First-principles data

formula  symmetry  case  theory  remark  result  lab value
LiV2O4  P21/m  -4.5% uniaxial strain along [001]  r2SCAN  -  largest on-site spin moment 1.453 μ_B  -
MgMnTe₂  #8  +2.25% uniaxial deformation along [001]  AM05  -  largest on-site spin moment 4.287 μ_B  -
cubic perovskite KMnF₃  -  +1% biaxial strain parallel to (001)  PBEsol  -  largest on-site spin moment 4.372 μ_B; E(ε) − E(0) 0.860 meV per atom; mean in-plane normal stress in the tension-positive convention 1.295 GPa  unstrained KMnF3 (perovskite, Pm-3m): ordered moment 5.1 μB (for Mn, neutron diffraction)
InMnHfF₇  #63  -  PBE+U  -  largest on-site spin moment 4.700 μ_B  -
Sr₂CrAsO₆  #225  -  PBE+U  -  largest on-site spin moment 2.850 μ_B  -
CoBr₂  -  sheet  revPBE  -  largest on-site spin moment 2.482 μ_B  -
PbRu₂ZrO₆  #123  -  HSE06  -  largest on-site spin moment 0.642 μ_B  -
WTi3O8  Cmmm  -  revPBE  -  largest on-site spin moment 0.264 μ_B  -
Li₂MnN₂  #164  -0.75% uniaxial deformation along [1-100]  HSE06  -  largest on-site spin moment 3.131 μ_B  -
Rb₃Ni₂O₄  #9  -  PBE+U  -  largest on-site spin moment 1.990 μ_B  -
Na4FeO3  Cc  +2% uniaxial strain along [001], other dimensions held  revTPSS  -  largest on-site spin moment 3.365 μ_B  -
NiAs-type CrTe  -  -  HSE06  -  largest on-site spin moment 3.866 μ_B  ordered moment 2.45 μB (NiAs type, for Cr)
SrMnC₂O₆  #166  -  PBE+U  -  largest on-site spin moment 4.630 μ_B  -
Sr₂HfMnO₆  #123  +1.5% uniaxial deformation along [100]  PBEsol  not the ground state  largest on-site spin moment 2.692 μ_B; E(ε) − E(0) 2.531 meV per atom; σ (uniaxial, tension positive) 4.370 GPa  -
LaBi₂FeO₆  #146  -  LDA  -  largest on-site spin moment 4.073 μ_B  -
CrTaO4  Cmmm  -1% biaxial strain in the (001) plane  HSE06  -  largest on-site spin moment 2.874 μ_B  -
VSe2  -  sheet  PBE  -  largest on-site spin moment 0.959 μ_B  -
MnZnS₂  #164  -  PBEsol  not the ground state  largest on-site spin moment 4.052 μ_B  -
VTaO₄  #166  -  r²SCAN+rVV10  -  largest on-site spin moment 1.908 μ_B  -
FeCoF4  Cmmm  -2.4% uniaxial strain along [010]  PBE  -  largest on-site spin moment 3.620 μ_B  -
Cs3CeF6  Fm-3m  -  HSEsol  -  largest on-site spin moment 0.929 μ_B  -
Li₅V₂F₁₃  #12  -  r2SCAN  -  largest on-site spin moment 0.990 μ_B  -
CoTa2O6  P42/mnm  -  PBEsol  -  largest on-site spin moment 2.548 μ_B  -
SbInNi₂O₆  #146  -  PBEsol  not the ground state  largest on-site spin moment 1.557 μ_B  ordered moment 1.89 μB (trigonal corundum-related Ni3TeO6 type, for Ni, 1.7 K, neutron powder diffraction)
hexagonal Gd2O3  P-3m1  +0.8% uniaxial strain along [0001]  PBE  -  largest on-site spin moment 6.772 μ_B; E(ε) − E(0) 0.248 meV per atom; σ (uniaxial, tension positive) 0.922 GPa  -
Na₂MnInF₇  #46  -  r2SCAN  -  largest on-site spin moment 4.600 μ_B  -
BaCr2Mo2O11  R-3m  -  r2SCAN  -  largest on-site spin moment 1.570 μ_B  -
FeIn2S4  Fd-3m  +3.6% uniaxial strain along [001]  HSE06  -  largest on-site spin moment 3.373 μ_B  -
CoCl₂  #164  -  PBEsol  -  largest on-site spin moment 2.528 μ_B  CoCl2 (rhombohedral, R-3m): ordered moment 3.1 μB (for Co, neutron diffraction)
spinel MnIn₂O₄  -  -  AM05+U  -  largest on-site spin moment 4.590 μ_B  -
barium monoferrite (BaFe2S4)  I4/m  +2% uniaxial strain along [100]  r2SCAN  -  largest on-site spin moment 3.248 μ_B; E(ε) − E(0) 0.755 meV per atom; σ (uniaxial, tension positive) 0.563 GPa  -
CdCl2-type NiCl₂  -  -  LDA (VWN)+U  -  largest on-site spin moment 1.683 μ_B  ordered moment 2.11 μB (for Ni)